Calculations on Sn2GeSe6 (P-31m, #162) (+1.2% (0001) biaxial strain) with r2SCAN+D3(BJ) (remark: without LO-TO splitting) yield a highest optical phonon frequency at Γ of 262 cm⁻¹.
Calculations on Al3As2Sb (Imm2) with PBEsol (remark: without LO-TO splitting) yield a highest optical phonon frequency at Γ of 350 cm⁻¹.
Calculations on alpha-cesium chloride (Pm-3m, #221) (under biaxial strain of +1.5% in the (001) plane, other dimensions fixed) with PBE (remark: without LO-TO splitting) yield a highest optical phonon frequency at Γ of 68 cm⁻¹. Experimentally, CsCl (Pm-3m) has a highest zone-centre phonon of 101 cm⁻¹ (film, far-infrared transmission).
With PBEsol, we obtain for β-LiAl (Fd-3m) (remark: without LO-TO splitting) a highest optical phonon frequency at Γ of 375 cm⁻¹.
With PET-OMat-S+D3(BJ) (machine-learned potential), we obtain for ordered Hf0.5Zr0.5Se2 (C2/m, #12) (remark: without LO-TO splitting) a highest optical phonon frequency at Γ of 245 cm⁻¹.
With LDA, we obtain for SnGeSi4 (P3m1, #156) (uniaxial strain ε = +1.5% along [1-100]) (remark: without LO-TO splitting) a highest optical phonon frequency at Γ of 477 cm⁻¹.
Calculations on rock salt indium monotelluride (under biaxial strain of +1% in the (001) plane, other dimensions fixed) with LDA (remark: without LO-TO splitting) yield a highest optical phonon frequency at Γ of 96 cm⁻¹.
With LDA, we obtain for WTiSi2 (P-6m2, #187) (remark: without LO-TO splitting) a highest optical phonon frequency at Γ of 432 cm⁻¹.